{"formula": "CrN3Ti2", "sg": "#71", "xc": "PBEsol", "volume [Å³/atom]": 9.0}
{"formula": "B2Fe3Mn", "sg": "#42", "xc": "PET-OMat-S (machine-learned potential)", "volume [Å³/atom]": 9.0}
{"formula": "CdSSeZn", "sg": "#156", "xc": "Stillinger-Weber (force field)", "volume [Å³/atom]": 23.8}
{"formula": "CdZnCl2Br2", "sg": "Cm", "xc": "LDA", "volume [Å³/atom]": 23.8}
{"formula": "alpha-ditantalum carbide", "sg": "#164", "xc": "MACE-MPA-0 (machine-learned potential)", "volume [Å³/atom]": 13.8, "experiment": "volume = 13.77 Å³/atom (293 K, diffraction)"}
{"formula": "RuIrO4", "sg": "P-421m", "xc": "LDA", "volume [Å³/atom]": 10.2}
{"formula": "CrB-type nickel monoboride", "xc": "PBE", "volume [Å³/atom]": 8.1, "experiment": "volume = 8.02 Å³/atom (diffraction)"}
{"formula": "ordered WGe0.5Si1.5", "sg": "#38", "xc": "PBEsol", "volume [Å³/atom]": 13.8}
{"formula": "Hf3S3Sb2", "sg": "#189", "xc": "MACE-MPA-0 (machine-learned potential)", "volume [Å³/atom]": 22.5}
{"formula": "Al4As2PSb", "sg": "#111", "xc": "PET-OMat-S (machine-learned potential)", "volume [Å³/atom]": 24.4}
{"formula": "Bi2K", "sg": "#141", "xc": "PBE", "volume [Å³/atom]": 37.6}
{"formula": "CN3Nb2Ta2", "sg": "#35", "xc": "PET-OMAD-S (machine-learned potential)", "volume [Å³/atom]": 10.8}
{"formula": "CrB-type PtZr", "xc": "PBEsol", "volume [Å³/atom]": 18.7, "experiment": "PtZr (Pm-3m): volume = 18.13 Å³/atom (diffraction)"}
{"formula": "beta-elemental tin", "xc": "PBE", "volume [Å³/atom]": 28.4, "experiment": "volume = 27.05 Å³/atom (diffraction)"}
{"formula": "MgS3SeZn3", "sg": "#6", "xc": "r²SCAN", "volume [Å³/atom]": 21.1}
{"formula": "zirconium chloride", "sg": "#13", "xc": "PBE+D3(BJ)", "remark": "doubtful", "volume [Å³/atom]": 27.6, "experiment": "volume = 27.82 Å³/atom (diffraction)"}